First-principles data

## ZnInGaSnN4 [Amm2], Cm configuration, 50% heteroatomic pairs
PET-OMat-S (machine-learned potential) results
volume: 14 Å³ per atom

## Mg2CdZnTe4 [Cm]
PET-MAD-S 1.6 (machine-learned potential) results
volume: 33 Å³ per atom

## Ag2HgGeS2Se2 [Fmm2]
PBEsol results
volume: 24 Å³ per atom

## cotunnite HfO2 [Pnma], -1.5% biaxial strain in the (001) plane
r2SCAN results
volume: 10 Å³ per atom
measured: unstrained HfO2 (P21/c): volume 11.53 Å³/atom (diffraction)

## 9R-ZnS
PBEsol results
volume: 19 Å³ per atom
measured: ZnS (P63mc): volume 19.81 Å³/atom (diffraction)

## Ta3ZnN [Cmcm], pressurized to 6 GPa
HISS results
volume: 14 Å³ per atom

## CoPt3Ni2Si3 [Imm2]
r2SCAN results
volume: 13 Å³ per atom

## PF3 [Ama2], (100) biaxial strain, ε = -1.5%
r2SCAN+D3(BJ) results
volume: 16 Å³ per atom

## TiAuAl [P63/mmc], (10-10) biaxial strain, ε = -0.75%
HSE06 results
volume: 16 Å³ per atom

## NbWMo2Rh2 [Imm2]
HSEsol results
volume: 15 Å³ per atom

## Ta3NbMo2 [I4/mmm]
r2SCAN results
volume: 17 Å³ per atom

## C9H5N [P-1], at 0.5 GPa
HSE06+D3(BJ) results
remark: doubtful: the cell isn't fully relaxed
volume: 11 Å³ per atom
measured: C9H5N (P-1) at ambient pressure: volume 11.28 Å³/atom (120 K, diffraction)

## phenanthrene (C14H10), pressurized to 1.5 GPa
HSE06+D3(BJ) results
volume: 9 Å³ per atom
measured: C14H10 (P21) at ambient pressure: volume 10.09 Å³/atom (diffraction)

## Li2CaMgCl6 [R3]
r2SCAN results
volume: 22 Å³ per atom

## Co4Ga3Al [R-3m], pressurized to 6 GPa
HSEsol results
volume: 11 Å³ per atom

## MnFeCo3Ni3 [Cccm], -1% biaxial strain in the (001) plane
PBEsol results
volume: 10 Å³ per atom